Simulation summary

| Crystal | Space group | System | measured | Method | Remark | Maximum zone-center phonon frequency (no LO-TO splitting) [cm^-1] |
|---|---|---|---|---|---|---|
| CdPbSSe | R3m, #160 | pressure: 4 GPa | - | vdW-DF-C09 | without LO-TO splitting | 227 |
| Tl2V3Ti3C2 | P-4m2, #115 | - | - | PET-OMat-S (machine-learned potential) | without LO-TO splitting | 684 |
| ZnKP | P6_3/mmc, #194 | (0001) biaxial strain, ε = +1% | - | r2SCAN meta-GGA | without LO-TO splitting | 313 |
| ordered Li3Cd0.5Zn0.5 | R-3m, #166 | - | - | DFT (PBEsol) | without LO-TO splitting | 411 |
| chromium(III) chloride (CrCl3) | - | 2D sheet, biaxially strained in plane by +1.5% | - | DFT (PBEsol) | without LO-TO splitting | 375 |
| ordered MgHf0.5Ti0.5O3 | Fm-3m, #225 | - | - | DFT (PBE) | without LO-TO splitting | 917 |
| ordered Sn0.5Si0.25Ge0.25O2 | Immm, #71 | (001) biaxial strain, ε = +2% | - | DFT (PBE) | without LO-TO splitting | 745 |
| half-Heusler TiNiSn | F-43m | +0.75% biaxial strain in the (001) plane | unstrained TiNiSn (F-43m): highest zone-centre phonon = 255 cm⁻¹ (Raman spectroscopy) | SevenNet-0+D3(BJ) (machine-learned potential) | without LO-TO splitting | 210 |
| NbRu2Pt | Fm-3m | - | - | DFT-LDA | without LO-TO splitting | 154 |
| HgPbSe2 | P3m1 | - | - | DFT (PBEsol) | without LO-TO splitting | 170 |
| Ga6P5As | P3m1, #156 | shear strain of +2.25% between the [0001] and [1-100] directions | - | r2SCAN meta-GGA | without LO-TO splitting | 388 |
| LiCs2SbI6 | Fm-3m, #225 | (001) biaxial strain, ε = +1.5% | - | DFT (PBEsol) | without LO-TO splitting | 232 |
| Ge2InNbO6 | Amm2 | - | - | SevenNet-0 (machine-learned potential) | without LO-TO splitting | 724 |
| Au3Cl2Br | I4/mmm | - | - | PET-OMAD-S (machine-learned potential) | without LO-TO splitting | 178 |
| AlBNAs | R3m, #160 | - | - | CHGNet 0.3.0 (machine-learned potential) | without LO-TO splitting | 649 |
| GaSBr | - | 2D sheet, biaxially strained in plane by -0.5% | - | PET-MAD-S 1.6 (machine-learned potential) | without LO-TO splitting | 384 |